First-principles data

Experiment gives BaO (Fm-3m) a highest zone-centre phonon of 146 cm⁻¹ (infrared TO mode).
Task: estimate the r2SCAN result for rock-salt barium monoxide (remark: without LO-TO splitting).
Answer: highest zone-center phonon 104 cm-1

Q: What does SevenNet-0+D3(BJ) (machine-learned potential) give for Zn2PN3 [Cmc21] (-2% biaxial strain in the (010) plane)?
A: The energy relative to the unstrained cell is 8.063 meV/atom and the mean in-plane stress, positive in tension is -6.216 GPa.

Measurements on unstrained TiAl3 (phase not stated) find a band gap of 0 eV (metallic, no gap).
Task: estimate the HSE06 result for cubic titanium trialuminide (+0.5% biaxial strain in the (001) plane).
Answer: computed band gap 0.00 eV

Q: What does HSE12s give for Mn2GaGe [I4mm] (remark: doubtful: it relaxed to a cell whose proportions differ from the given one's by over 8%)?
A: The volume is 18.2 Å³/atom.

Q: What does HSE06 give for scandium(III) selenide [Pnma] (+4.5% biaxial strain in the (001) plane)?
A: The volume is 22.1 Å³/atom.

Task: estimate the r2SCAN result for ordered Ba0.5Sr0.5Al2S2Se2 [C222].
Answer: volume 26.6 Å³/atom

Task: estimate the PBEsol result for Mg2Zn3CdSe6 [P1].
Answer: volume 24.5 Å³/atom

Task: estimate the SevenNet-0 (machine-learned potential) result for In3Al2P4Sb [Imm2] (+0.8% uniaxial strain along [100]).
Answer: energy relative to the unstrained cell 0.361 meV/atom and uniaxial stress, positive in tension 0.562 GPa

Q: What does PBEsol give for AgSnSb [F-43m] (remark: without LO-TO splitting)?
A: The highest zone-center phonon is 112 cm-1.

Q: What does HISS give for ilmenite-type zinc metastannate (+2.4% uniaxial strain along [0001])?
A: The lowest optical phonon at the zone centre (negative if imaginary) is 111.7 cm⁻¹.

Task: estimate the r2SCAN result for HfTaNbC3 [P-3m1].
Answer: density of states within about 0.4 eV of the Fermi level 0.291 states/eV per atom

Q: What does r2SCAN give for Ba6ZrSe5S3 [Fmm2] (remark: doubtful)?
A: The hole mass (harmonic mean over directions) is 0.808 m_e.